Simulation summary

r2SCAN meta-GGA run on Al2NP (Pmn21) finished: unit-cell edge length a = 3.425 Å, b-axis length = 6.170 Å, unit-cell edge length c = 5.534 Å, mass density = 2.810 g cm⁻³, mean nearest-neighbor separation = 2.016 Å, shortest Al–X distance (X in the first shell) = 1.910 Å
r2SCAN meta-GGA run on LiBa2AgAs2 (P-6m2, no. 187) finished: unit-cell edge length a = 4.624 Å, unit-cell edge length c = 8.927 Å, mass density = 5.418 g cm⁻³, mean nearest-neighbor separation = 2.938 Å
r2SCAN meta-GGA run on GaAl4N5 (R3m, no. 160), at 4 GPa finished: unit-cell edge length a = 3.088 Å, unit-cell edge length c = 37.84 Å, mass density = 3.947 g cm⁻³, mean nearest-neighbor separation = 1.882 Å, shortest Ga–X distance (X in the first shell) = 1.914 Å, maximum first-shell bond length around gallium = 1.947 Å
r2SCAN meta-GGA run on cadmium orthostannate (Cd2SnO4) (Pbam, no. 55), ε_[001] = +0.75%, uniaxial finished: unit-cell edge length a = 5.582 Å, b-axis length = 9.897 Å, unit-cell edge length c = 3.224 Å, mass density = 7.599 g cm⁻³, mean nearest-neighbor separation = 2.129 Å, shortest O–X distance (X in the first shell) = 2.049 Å [experimental value: Cd2SnO4 (Pbam): a = 5.546, b = 9.888, c = 3.193 Å (diffraction, on the paper's own axes)]
r2SCAN meta-GGA run on Ca3AsClBr2 (P4/mmm, no. 123) finished: unit-cell edge length a = 5.828 Å, unit-cell edge length c = 5.939 Å, mass density = 3.214 g cm⁻³, mean nearest-neighbor separation = 2.914 Å
r2SCAN meta-GGA run on Ag2SnSSe2 (Cmc2_1, no. 36) finished: unit-cell edge length a = 12.66 Å, b-axis length = 7.353 Å, unit-cell edge length c = 6.855 Å, mass density = 5.457 g cm⁻³, mean nearest-neighbor separation = 2.520 Å
r2SCAN meta-GGA run on BeZnSTe (R3m, no. 160), ε_[0001] = +0.8%, uniaxial finished: unit-cell edge length a = 3.897 Å, unit-cell edge length c = 19.56 Å, mass density = 4.532 g cm⁻³, mean nearest-neighbor separation = 2.350 Å, shortest Te–X distance (X in the first shell) = 2.444 Å, maximum first-shell bond length around tellurium = 2.540 Å
r2SCAN meta-GGA run on hafnium monosulfide (HfS) (I4_1md, no. 109) finished: unit-cell edge length a = 3.398 Å, unit-cell edge length c = 11.85 Å, mass density = 10.22 g cm⁻³, mean nearest-neighbor separation = 2.598 Å, shortest Hf–X distance (X in the first shell) = 2.598 Å, maximum first-shell bond length around hafnium = 2.605 Å
r2SCAN meta-GGA run on In4GeSb2S (I-42m, no. 121) finished: unit-cell edge length a = 6.308 Å, unit-cell edge length c = 12.67 Å, mass density = 5.321 g cm⁻³, mean nearest-neighbor separation = 2.689 Å
r2SCAN meta-GGA run on Ti3RuAl2 (P4/mmm, no. 123) finished: unit-cell edge length a = 3.133 Å, unit-cell edge length c = 9.414 Å, mass density = 5.365 g cm⁻³, mean nearest-neighbor separation = 2.697 Å, avg. distance from Ti to its 14 NNs = 2.895 Å
r2SCAN meta-GGA run on VRh7 (Fm-3m, no. 225) finished: unit-cell edge length a = 7.574 Å, mass density = 11.79 g cm⁻³, mean nearest-neighbor separation = 2.678 Å
HSE06+D3 run on SbF3 (Ama2) finished: unit-cell edge length a = 7.069 Å, b-axis length = 7.449 Å, mass density = 4.499 g cm⁻³, mean nearest-neighbor separation = 1.967 Å, shortest F–X distance (X in the first shell) = 1.962 Å, maximum first-shell bond length around fluorine = 1.972 Å [experimental value: a = 7.26, b = 7.46, c = 4.95 Å (diffraction, on the paper's own axes), density = 4.379 g/cm³ (orthorhombic, 294 K)]
r2SCAN meta-GGA run on anatase TiO2 (I41/amd), +1.6% uniaxial strain along [001] finished: unit-cell edge length a = 3.760 Å, unit-cell edge length c = 9.738 Å, mass density = 3.853 g cm⁻³, mean nearest-neighbor separation = 1.930 Å, shortest O–X distance (X in the first shell) = 1.930 Å, maximum first-shell bond length around oxygen = 2.000 Å [experimental value: unstrained TiO2 (anatase, I41/amd): a = 3.784, c = 9.515 Å, density = 3.84 g/cm³]
HSE06 hybrid DFT run on MgZnTe2 (I-42d), +0.5% biaxial strain in the (110) plane finished: unit-cell edge length a = 6.327 Å, unit-cell edge length c = 12.61 Å, mass density = 4.540 g cm⁻³, mean nearest-neighbor separation = 2.704 Å, shortest Zn–X distance (X in the first shell) = 2.674 Å, maximum first-shell bond length around zinc = 2.679 Å
r2SCAN meta-GGA run on LaPtInGa2 (F222, no. 22) finished: unit-cell edge length a = 6.134 Å, b-axis length = 6.142 Å, unit-cell edge length c = 11.08 Å, mass density = 9.359 g cm⁻³, mean nearest-neighbor separation = 2.717 Å, avg. distance from Pt to its 4 NNs = 2.655 Å
r2SCAN+rVV10 run on SnPS3 (R-3) finished: unit-cell edge length a = 6.587 Å, unit-cell edge length c = 19.22 Å, mass density = 3.392 g cm⁻³, mean nearest-neighbor separation = 2.208 Å, avg. distance from P to its 4 NNs = 2.078 Å [experimental value: SnPS3 (monoclinic, Pc): density = 3.574 g/cm³ (single crystal, calculated from X-ray cell)]
r2SCAN meta-GGA run on ZnGePAs (R3m), at 4 GPa finished: unit-cell edge length a = 3.866 Å, unit-cell edge length c = 18.85 Å, mass density = 4.979 g cm⁻³, mean nearest-neighbor separation = 2.311 Å, shortest As–X distance (X in the first shell) = 2.467 Å, maximum first-shell bond length around arsenic = 2.500 Å
r2SCAN meta-GGA run on 4H-elemental silver (P6_3/mmc, no. 194), ε_[11-20] = -1.2%, uniaxial finished: unit-cell edge length a = 2.913 Å, unit-cell edge length c = 9.470 Å, mass density = 10.39 g cm⁻³, mean nearest-neighbor separation = 2.875 Å, shortest Ag–X distance (X in the first shell) = 2.875 Å, maximum first-shell bond length around silver = 2.913 Å [experimental value: unstrained Ag (Fm-3m): density = 10.5 g/cm³ (bulk); unstrained Ag (P63/mmc): a = 2.886, c = 10 Å (diffraction)]
r2SCAN meta-GGA run on SrCaO2 (I4_1/amd, no. 141) finished: unit-cell edge length a = 5.011 Å, unit-cell edge length c = 9.952 Å, mass density = 4.244 g cm⁻³, mean nearest-neighbor separation = 2.420 Å
r2SCAN meta-GGA run on ZrCuGe2 (P4/nmm) finished: unit-cell edge length a = 3.789 Å, unit-cell edge length c = 9.191 Å, mass density = 7.553 g cm⁻³, mean nearest-neighbor separation = 2.601 Å
r2SCAN meta-GGA run on BeCu2SnTe4 (I-4) finished: unit-cell edge length a = 6.022 Å, unit-cell edge length c = 11.94 Å, mass density = 5.869 g cm⁻³, mean nearest-neighbor separation = 2.538 Å
HSE06 hybrid DFT run on Cs3SO4H (P-43m) finished: unit-cell edge length a = 6.022 Å, mass density = 3.770 g cm⁻³, mean nearest-neighbor separation = 2.162 Å
DFT (PBEsol) run on Ba2SiSe5 (Cm, no. 8) finished: unit-cell edge length a = 8.511 Å, b-axis length = 10.35 Å, unit-cell edge length c = 6.834 Å, mass density = 4.897 g cm⁻³, mean nearest-neighbor separation = 2.533 Å, lattice angle β of the conventional cell = 128.2 degrees
r2SCAN meta-GGA run on Ta2W3CN4 (P3m1, no. 156) finished: unit-cell edge length a = 2.906 Å, unit-cell edge length c = 14.29 Å, mass density = 15.59 g cm⁻³, mean nearest-neighbor separation = 2.198 Å